DFT results

DFT (r2SCAN) run on BaSrZr2O6 [Pmm2], -0.75% biaxial strain in the (001) plane (remark: doubtful) finished: orientationally averaged effective hole mass (harmonic average) = 1.320 m_e
DFT (LDA) run on orthorhombic Ga2B2N3As [Pmm2, orthorhombic], at 4 gigapascals finished: orientationally averaged effective hole mass (harmonic average) = 0.892 m_e
AM05 run on tetragonal Sr2HfPbO6 [I4/m, tetragonal] (remark: doubtful) finished: orientationally averaged effective hole mass (harmonic average) = 2.887 m_e
DFT (PBE) run on LiMnO2 [P-1], -3% biaxial strain in the (001) plane finished: orientationally averaged effective hole mass (harmonic average) = 2.154 m_e, maximum site-projected spin moment = 3.436 μB, elastic strain energy = 16.14 meV/atom, average in-plane stress (tensile positive) = -8.994 GPa [expt.: LiMnO2 (Pmmn): ordered moment = 3.69 μB (for Mn, at 11 K, by neutron diffraction, on a powder)]
PBE+D4 run on KAlF4 [Cmmm] (remark: doubtful) finished: orientationally averaged effective hole mass (harmonic average) = 2.699 m_e
DFT (PBE) run on HfZr2TiSe8 [I-42m] (remark: doubtful: the gap is so narrow that the bands may be inverted) finished: orientationally averaged effective hole mass (harmonic average) = 0.366 m_e
DFT (PBEsol) run on orthorhombic SrTiO3 [Amm2, orthorhombic] (remark: doubtful) finished: orientationally averaged effective hole mass (harmonic average) = 1.118 m_e
DFT (PBE) run on tetragonal Ba2SrTi3O9 [P4mm, tetragonal], -1.6% (001) biaxial strain finished: orientationally averaged effective hole mass (harmonic average) = 1.492 m_e, elastic strain energy = 5.044 meV/atom, average in-plane stress (tensile positive) = -3.704 GPa
DFT (r2SCAN) run on GeBi2Sb2Se7 [P3m1] (remark: doubtful: the gap is so narrow that the bands may be inverted) finished: orientationally averaged effective hole mass (harmonic average) = 0.131 m_e
DFT (PBEsol) run on monoclinic SnWO5 [Pm, monoclinic], uniaxial [001] strain of +1.2% (remark: doubtful: the gap is so narrow that the bands may be inverted) finished: orientationally averaged effective hole mass (harmonic average) = 2.132 m_e
DFT (LDA) run on cubic Al3InN4 [Pm-3m, cubic], uniaxial [110] strain of -1% (remark: doubtful) finished: orientationally averaged effective hole mass (harmonic average) = 0.408 m_e
DFT (PBE) run on tetragonal Sr3HfTi2O9 [P4/mmm, tetragonal], at 12 gigapascals (remark: doubtful) finished: orientationally averaged effective hole mass (harmonic average) = 1.268 m_e
PBE+D3 run on Cu2Cd3Sn3O8 [C2] finished: orientationally averaged effective hole mass (harmonic average) = 1.136 m_e
DFT (PBE) run on orthorhombic AgCd2AlS4 [Pmn21, orthorhombic] finished: orientationally averaged effective hole mass (harmonic average) = 0.590 m_e
DFT (PBE) run on monoclinic NaBiO2 [P21/m, monoclinic] (remark: doubtful) finished: orientationally averaged effective hole mass (harmonic average) = 2.509 m_e
DFT (PBE) run on hexagonal Ag2InAlO4 [P-6m2, hexagonal] finished: orientationally averaged effective hole mass (harmonic average) = 1.101 m_e